DFT results

half-Heusler PtScSb; WC; volume: 21 Å³/atom
4Hb-TaS2, -2.25% biaxial strain in the (11-20) plane; HSE06+D3(BJ); volume: 17 Å³/atom; vs lab value: unstrained TaS2 (Fmm2): volume 35.06 Å³/atom (diffraction)
Zr2InZn6 intermetallic (#191); PET-OMAD-S (machine-learned potential); volume: 17 Å³/atom
WMo2 intermetallic (#63); EAM (force field); volume: 16 Å³/atom
InTlCuAgS4 (#82); PET-OMat-S (machine-learned potential); volume: 24 Å³/atom
cubic Laves phase Co2Nb, +2% uniaxial strain along [111]; r2SCAN+SOC; volume: 13 Å³/atom; vs lab value: unstrained Co2Nb (Fd-3m): volume 12.95 Å³/atom (diffraction)
PdCu2Al3 intermetallic (#123); HSE06; volume: 14 Å³/atom
ScGa2 intermetallic (#63); PBEsol; volume: 18 Å³/atom; vs lab value: ScGa2 (Imma): volume 18.06 Å³/atom (diffraction)
V2Cs2Br5Cl (#38); HSE06 (remark: not the ground state); volume: 33 Å³/atom
V4C2SSe (P-6m2); HSE03+SOC; volume: 12 Å³/atom
B2NP (#31), -0.75% uniaxial strain along [010]; PET-OMat-S (machine-learned potential); volume: 9 Å³/atom
Ti3MoC4 (R-3m); r2SCAN-L; volume: 10 Å³/atom
rubidium indium hydride Rb2InH5 (#107); HISS; volume: 20 Å³/atom
In2B3N2Sb3 (#44); r2SCAN; volume: 18 Å³/atom
calcium iron oxide CaFe2O3 (#71); HSE06; volume: 11 Å³/atom
AlBNP (Pmc21), +1% biaxial strain in the (001) plane; PET-OMat-S (machine-learned potential); volume: 12 Å³/atom